First-principles data

According to SevenNet-l3i5 (machine-learned potential), Zr2Co2Au (P4/mbm) has a bulk modulus B0 of 146 GPa.

According to PET-MAD-S 1.6 (machine-learned potential), InBP2 (R3m, rhombohedral) has a bulk modulus B0 of 89 GPa.

According to MACE-MPA-0 (machine-learned potential), IrRhZnSn (F-43m) has a bulk modulus B0 of 181 GPa.

According to HSE06, Sc4Sb3S (Cmmm, orthorhombic) has a bulk modulus B0 of 77 GPa.

According to PET-MAD-S 1.6 (machine-learned potential), Y2SnTe4 (C2/m, monoclinic) has a bulk modulus B0 of 28 GPa.

According to rVV10, Ge2Te (P21/m) has a bulk modulus B0 of 36 GPa.

According to PBEsol, Li3PTe2Se2 (Pc, monoclinic) has a bulk modulus B0 of 23 GPa.

According to r2SCAN+D3(BJ), H4NI (P4/nmm) has a bulk modulus B0 of 14 GPa. When H4NI (8-coordinate, Pm-3m) is measured, the bulk modulus is 18.8 GPa (8-coordinate polymorph).

According to r2SCAN, CuCoS2 (P21/m, monoclinic) has a bulk modulus B0 of 110 GPa.

At the PBEsol level, Fe9PtPd2 (P-3m1) shows a bulk modulus B0 of 198 GPa.

According to r2SCAN, HfFeNi4 (R3m, rhombohedral) has a bulk modulus B0 of 192 GPa.

According to r2SCAN, Ba2CuSi2O7 (P-421m, tetragonal) has a bulk modulus B0 of 93 GPa.

At the PBEsol level, Ca3AlO (Pm-3m) shows a bulk modulus B0 of 55 GPa.

At the SevenNet-l3i5 (machine-learned potential) level, Ta2CrRu3 (R-3m) shows a bulk modulus B0 of 221 GPa.

According to SevenNet-l3i5 (machine-learned potential), Sc2Ni6Si (C2/m) has a bulk modulus B0 of 154 GPa.

According to MACE-MPA-0 (machine-learned potential), InPO4 (I-4, tetragonal) has a bulk modulus B0 of 18 GPa. When InPO4 (Cmcm) is measured, the bulk modulus is 97 GPa (powder, synchrotron XRD in a diamond anvil cell).